CaIr2In2 intermetallic (space group I4/mmm), +2% uniaxial deformation along [001]
functional: v2-sregTM
D(E) averaged from about 0.2 eV below to about 0.2 eV above E_F: 0.453 states/eV per atom

Fe3PtNi4 intermetallic (space group C2/m)
functional: LDA
D(E) averaged from about 0.2 eV below to about 0.2 eV above E_F: 0.910 states/eV per atom
DOS spin polarization near E_F: -44.58 %
max. atomic spin moment m_s: 2.614 μB

NiPtCu3 intermetallic (space group Imm2)
functional: r2SCAN
D(E) averaged from about 0.2 eV below to about 0.2 eV above E_F: 0.787 states/eV per atom

CrFeH (chromium iron hydride) (space group Pmma)
functional: HSE06
D(E) averaged from about 0.2 eV below to about 0.2 eV above E_F: 0.489 states/eV per atom

Cu2Sb-type MnAlGe (space group P4/nmm), +1% uniaxial strain along [100]
functional: rev-vdW-DF2+SOC
D(E) averaged from about 0.2 eV below to about 0.2 eV above E_F: 0.564 states/eV per atom
max. atomic spin moment m_s: 1.738 μB
magnitude of the largest atomic orbital magnetic moment: 0.021 μB
experiment: unstrained MnAlGe (P4/nmm): ordered moment 1.4 μB (powder, for Mn, neutron diffraction)

TaN (tantalum nitride) (space group P63/mmc)
functional: PBEsol
D(E) averaged from about 0.2 eV below to about 0.2 eV above E_F: 0.177 states/eV per atom

K2TcFCl5 (space group I4mm)
functional: r2SCAN
D(E) averaged from about 0.2 eV below to about 0.2 eV above E_F: 1.289 states/eV per atom

rammelsbergite (NiAs2) (space group Pnnm)
functional: WC+SOC
D(E) averaged from about 0.2 eV below to about 0.2 eV above E_F: 0.413 states/eV per atom

Zr2Rh intermetallic (space group I4/mmm)
functional: WC
D(E) averaged from about 0.2 eV below to about 0.2 eV above E_F: 0.811 states/eV per atom
mean Fermi velocity ⟨v_F⟩: 3.394 10⁵ m/s

UCoGa5 intermetallic (space group P4/mmm), (001) biaxial strain, ε = +1%
functional: HSE06
D(E) averaged from about 0.2 eV below to about 0.2 eV above E_F: 0.323 states/eV per atom
E(ε) − E(0): 2.208 meV atom⁻¹
average in-plane normal stress (+ tensile, − compressive): 2.094 GPa

Mg4IrPdIn2 intermetallic (space group P-6m2)
functional: HSE06
D(E) averaged from about 0.2 eV below to about 0.2 eV above E_F: 0.438 states/eV per atom

HfNb2WC3 (hafnium niobium tungsten carbide) (space group R3m), under an applied pressure of 1.5 GPa
functional: PBEsol
D(E) averaged from about 0.2 eV below to about 0.2 eV above E_F: 0.404 states/eV per atom